DFT results

formula, space group, system, theory, remark, E_form [eV/atom], experimental value
HfVO4, Cmmm, 1/1 superlattice, DFT (PBE), doubtful: it includes the strain energy of another functional's geometry, -2.89, -
ordered KCl0.5Br0.5, R-3m, -, PBEsol+D3(BJ), -, -2.07, -
ordered K0.5Li0.5NbO3, R3, -, SevenNet-l3i5 (machine-learned potential), -, -2.42, -
Co3Ni, Imm2, -, DFT (LDA), doubtful: it includes the strain energy of another functional's geometry, 0.00, -
ordered SnPbSeTe0.5S0.5, P4/mmm, 2/2 superlattice, PET-OMat-S (machine-learned potential), -, -0.42, -
Al2PBr, Pmn21, -, DFT (PBEsol), -, -0.31, -
SbAlNAs, P3m1, -, SCAN, doubtful: it includes the strain energy of another functional's geometry, -0.01, -
In4AlGaSb6, P3m1, 1/1 superlattice, DFT (PBEsol), doubtful: it includes the strain energy of another functional's geometry, -0.07, -
InGaTe2, -, sheet, MS2, doubtful: it includes the strain energy of another functional's geometry, -0.30, -
WO3, R-3c, -, DFT (r2SCAN), doubtful: it includes the strain energy of another functional's geometry, -2.27, WO3 (P21/c): formation enthalpy = -200.84 kcal/mol (298 K)
GaNiZn2Sb2, P-4m2, 2/2 superlattice, DFT (LDA), doubtful: it includes the strain energy of another functional's geometry, 0.01, -
ordered Si0.5Ge0.5Te0.5S1.5, P1, 1/1 superlattice, optB88-vdW, doubtful: it includes the strain energy of another functional's geometry, -0.49, -
NiAs-type NiBi, P63/mmc, -, LAK, doubtful: it includes the strain energy of another functional's geometry, 0.24, "formation enthalpy = -7.41 kJ/mol (at 298 K, by solution calorimetry)"
ZrS2, -, sheet, SCAN, doubtful: it includes the strain energy of another functional's geometry, -1.83, -
PbSnTeSe, P4/mmm, -, DFT (PBEsol), -, -0.38, -
MnFeCo4Ni2, P3m1, 1/1 superlattice, DFT (r2SCAN), doubtful: it includes the strain energy of another functional's geometry, 0.09, -